Crystal & Space group & Case & Functional & Remark & Result & lab value \\
\hline
rhombohedral trinickel diselenide & R32 & (0001) biaxial strain, ε = -1% & CHGNet 0.3.0 (machine-learned potential) & without LO-TO splitting & highest Γ-point phonon frequency 204 1/cm & - \\
cubic strontium zirconate & Pm-3m & - & vdW-DF-cx & - & mean atomic volume 14.2 Å³ per atom & SrZrO3 (Pnma): volume 13.79 Å³/atom (diffraction) \\
TaTi2Al6 & C222 & - & r²SCAN & - & unit cell dimension a 5.024 angstrom; lattice constant b 8.542 angstrom; c-axis lattice parameter 6.965 angstrom; density 4.872 g cm⁻³; average distance from each atom to its closest neighbor 2.707 angstrom; smallest first-neighbour distance of tantalum 2.710 angstrom & - \\
ThRh3 & Pm-3m & - & r²SCAN & - & ΔH_f -0.74 eV atom⁻¹ & formation enthalpy -241 kJ/mol (high-temperature direct synthesis calorimetry) \\
Ti3GaN4 & Pm-3m & - & GFN1-xTB (tight binding) & without LO-TO splitting & highest Γ-point phonon frequency 462 1/cm & - \\
CuPdNiSn & F-43m & - & PBE & - & ΔH_f -0.23 eV atom⁻¹ & - \\
graphite (C) & P63/mmc & -1% biaxial strain in the (0001) plane & r2SCAN+rVV10 & - & mean atomic volume 8.5 Å³ per atom & unstrained C (P63/mmc): volume 8.82 Å³/atom (diffraction) \\
K2Sr3La2O7 & Immm & uniaxial [100] strain of -1.2% & PBEsol & - & calculated band gap 2.07 eV & - \\
Cs2Au2Br5I & Fmm2 & - & PBE+D3 & - & ΔH_f -1.19 eV atom⁻¹ & - \\
Ga4Al2P3As3 & P3m1 & uniaxial [11-20] strain of +1% & HSE06@PBE & - & calculated minimum direct band gap 1.508 eV & - \\
Mg3ZnSe4 & Pm-3m & - & PBEsol+D3(BJ) & - & mean atomic volume 19.0 Å³ per atom & - \\
CaSc2ZrO6 & P21/c & - & MACE-MPA-0 (machine-learned potential) & - & ΔH_f -3.35 eV atom⁻¹ & - \\